RPBE gives Ga3AlP4 in P-4m2 a calculated direct gap Eg,dir of 1.729 eV.

WC gives V2O2Se in I41md (at 4.5 GPa) a density of states within about 0.2 eV of the Fermi energy of 0.847 states/eV per atom and a largest atomic spin magnetic moment of 0.000 μ_B.

HSE06@PBE predicts that BaSrHf2O6 in Fm-3m has a calculated energy band gap of 5.46 eV.

AM05 predicts that monoclinic ordered Zr₀.₂₅Ti₀.₇₅Si in Cc (-0.75% biaxial strain in the (001) plane) has a density of states within about 0.4 eV of the Fermi energy of 0.397 states/eV per atom.

MACE-MPA-0 (machine-learned potential) predicts that tetragonal BST50 in P4mm has a ΔEf of -3.26 eV atom⁻¹.

vdW-DF predicts that CdZrCSe in P3m1 has a ΔEf of -0.10 eV atom⁻¹.

HSE predicts that trigonal BaAlSiH in P3m1 (-0.8% biaxial strain in the (0001) plane) has a calculated direct gap Eg,dir of 1.817 eV.

MACE-MPA-0 (machine-learned potential) predicts that rhombohedral PbB₂SnO₆ in R-3 has a C44 of 39.51 GPa, a Poisson's ratio (Voigt–Reuss–Hill average) of 0.314, a longitudinal acoustic velocity (polycrystalline average) of 5.403 km s⁻¹, a S-wave velocity of the polycrystalline material of 2.813 km s⁻¹ and a Debye temperature ΘD from the average sound velocity of 403.2 K.

LDA gives orthorhombic antimony sulfobromide in Pnma (on the lattice of SbSI) (remark: doubtful) a hole conductivity effective mass (directional harmonic mean) of 2.804 m_0.

GGA-PBEsol gives a 2D sheet of cadmium(II) iodide (+1% biaxial strain in its plane) (remark: without LO-TO splitting) a maximum zone-center phonon frequency (no LO-TO splitting) of 144 cm^-1.

PW91 gives a 2D sheet of PbCrTe₃ a density of states within about 0.2 eV of the Fermi energy of 0.394 states/eV per atom, a spin polarization near the Fermi level of -2.62 % and a largest atomic spin magnetic moment of 3.369 μ_B.

PW91 gives cubic perovskite calcium zirconium oxide (on the lattice of SrZrO3) (remark: doubtful) a hole conductivity effective mass (directional harmonic mean) of 1.320 m_0.

PW91 gives a 2D sheet of Sn₂SiGeSe₈ (+1.2% biaxial strain in its plane) an electron affinity (EA) of 5.72 eV.

GGA-PBEsol gives VSnSe4 in P-3m1 (+2% uniaxial strain along [11-20]) a density of states within about 0.4 eV of the Fermi energy of 0.499 states/eV per atom, a spin polarization near the Fermi level of 70.62 % and a largest atomic spin magnetic moment of 1.301 μ_B.

GGA-PBE predicts that rhombohedral Li₂SbNbO₆ in R3 has a calculated energy band gap of 2.65 eV.

PET-OMat-S (machine-learned potential) gives orthorhombic TiPtNi in Imm2 (remark: without LO-TO splitting) a maximum zone-center phonon frequency (no LO-TO splitting) of 231 cm^-1.

HSE06@PBE gives trigonal ordered MoS₁.₅Te₀.₅ in P3m1 a calculated energy band gap of 0.72 eV.

Experiment gives unstrained K2TeO3 (P-3) a volume of 20.11 Å³/atom (diffraction). GGA-PBEsol gives trigonal potassium tellurite in P-3 (-1.5% biaxial strain in the (0001) plane) a mean atomic volume of 19.4 A^3/atom.

GGA-PBE predicts that trigonal ordered Ga₀.₅In₀.₅Sb in P3m1 (+2% biaxial strain in the (0001) plane, other dimensions held) has a density of states within about 0.2 eV of the Fermi energy of 0.032 states/eV per atom.

GGA-PBEsol predicts that TiSiO4 in P2 (-1.5% biaxial strain in the (100) plane) has an a-axis length of 5.816 Å, a lattice parameter b of 5.252 Å, a unit cell dimension c of 9.101 Å, a density ρ of 2.507 g cm⁻³, an average nearest-neighbor distance of 1.676 Å and a smallest first-neighbour distance of oxygen of 1.626 Å.

GGA-PBE predicts that Pb2SnTiO6 in R3m has a mean atomic volume of 13.5 A^3/atom.

PBE0@PBE predicts that cubic Li₂KInF₆ in Fm-3m has a calculated direct gap Eg,dir of 7.466 eV.

GW (G₀W₀@PBE) predicts that hexagonal LiFeN in P6₃mc has a calculated direct gap Eg,dir of 0.719 eV.

GGA-PBEsol predicts that cubic Cs₂RbAsBr₆ in Fm-3m (+1% biaxial strain in the (001) plane) has a mean atomic volume of 39.7 A^3/atom.

LDA (VWN) predicts that tetragonal NiCo₂Ag in P4/mmm has a net spin moment of 1.00 μB per atom.

MACE-MPA-0 (machine-learned potential) gives monoclinic lithium metazirconate in C2/c (+1% biaxial strain in the (001) plane) an energy relative to the unstrained structure of 1.398 meV/atom and a mean in-plane stress (negative in compression) of 2.107 GPa.

GFN1-xTB (tight binding) predicts that CaF2-type nickel disilicide (+2% uniaxial strain along [111]) has an energy relative to the unstrained structure of 0.120 meV/atom and a stress along the uniaxial loading direction (positive for tension) of 0.344 GPa.

GGA-PBE predicts that monoclinic BaPdZnAs₂ in C2/m has a ΔEf of -0.67 eV atom⁻¹.

revPBE predicts that FePt2Ni in P4/mmm (+2.25% shear strain between [100] and [001]) has a net spin moment of 1.20 μB per atom.

PET-MAD-S 1.6 (machine-learned potential) gives Mg3Zn5Te8 in Pmm2 (Pmm2 order with 58% unlike pairs) a ΔEf of -0.77 eV atom⁻¹.

GGA-PBEsol gives cubic ordered Cs₀.₇₅Rb₀.₂₅ in Fm-3m (-2% biaxial strain in the (111) plane) a density of states within about 0.2 eV of the Fermi energy of 1.064 states/eV per atom, a mean magnitude of the group velocity on the Fermi surface of 4.412 10⁵ m/s, an energy relative to the unstrained structure of 1.346 meV/atom and a mean in-plane stress (negative in compression) of -0.113 GPa.

MACE-MPA-0 (machine-learned potential) predicts that orthorhombic Zr₃Co₂Ni₂Si₅ in Pmm2 has a Hill shear modulus of 45.19 GPa and a Hill-averaged Young's modulus of 122.9 GPa.